Computed values

## Bi3(TeO6)(BO3) in P63
revPBE results
volume per atom: 15 A^3/atom
measured: volume = 13.97 Å³/atom (293 K, diffraction)

## D022 VPt3 in I4/mmm
HSE06+D3 results
volume per atom: 14 A^3/atom
measured: volume = 14.36 Å³/atom (diffraction)

## heazlewoodite (Ni3S2)
r²SCAN+D3 results
volume per atom: 13 A^3/atom
measured: volume = 13.50 Å³/atom (diffraction)

## Ti2Ag in I4/mmm
r²SCAN+D4 results
volume per atom: 17 A^3/atom

## corundum-type V2O3 in R-3c
PBE results
volume per atom: 10 A^3/atom
measured: volume = 9.88 Å³/atom (diffraction)

## HgCdSBr in Cmmm
r2SCAN results
volume per atom: 28 A^3/atom

## pyrite-type NiSe2 in Pa-3
r²SCAN+rVV10 results
volume per atom: 18 A^3/atom
measured: volume = 17.67 Å³/atom (diffraction)

## diamond-cubic Ge in Fd-3m
r²SCAN, at 300 K with vibrations results
volume per atom: 23 A^3/atom
measured: volume = 22.64 Å³/atom (298 K, diffraction)

## MgS in F-43m
MS2 results
volume per atom: 22 A^3/atom
measured: MgS (Fm-3m): volume = 17.61 Å³/atom (diffraction)

## dimorphite (As4S3) in Pnma
vdW-DF-cx results
volume per atom: 25 A^3/atom
measured: volume = 26.08 Å³/atom (diffraction)

## CdI2-type CoI2
HSE06 results
volume per atom: 35 A^3/atom

## anglesite (PbSO4)
HSEsol results
volume per atom: 13 A^3/atom